First-principles data

| Crystal | Space group | experiment | Method | Calculated bandgap energy [eV] |
|---|---|---|---|---|
| tetragonal perovskite TiSnO3 | P4mm | TiSnO3 (R-3): band gap 1.82 eV (powder, diffuse reflectance) | r²SCAN | 1.25 |
| CaCu2S2 | P-3m1 | - | HSE06 | 2.42 |
| lanthanum molybdenum nitride (LaMoN3) | C2/c, #15 | - | HSE06 | 3.09 |
| In31PTe32S16 | Cm | - | HSEsol | 1.25 |
| Br1 S1 Y1 | Pmmn, #59 | - | r²SCAN+rVV10 | 3.22 |
| bismuth titanium ruthenium oxide (Bi7TiRu16O48) | P-31m, #162 | - | HSE06 | 0.34 |
| Ag2CdSiTe4 | I-42m | - | DD-r²SCANH with spin-orbit coupling | 0.98 |
| Ge16 O56 Ti1 Y15 | Cm, #8 | - | HSE06 | 2.87 |
| strontium lutetium bismuth oxide (Sr12Lu23BiO48) | Cm, #8 | - | HSE06 | 3.91 |
| tetragonal Mg2TiO4 | - | - | HSE06 | 5.23 |
| Bi4 O12 Si3 | I-43d, #220 | optical gap 4.35 eV (single crystal, transmission cut-off wavelength) | DD-r²SCANH with spin-orbit coupling | 5.82 |
| calcium ruthenium vanadium oxide (Ca12RuV7O32) | P1, #1 | - | PBE0 | 3.05 |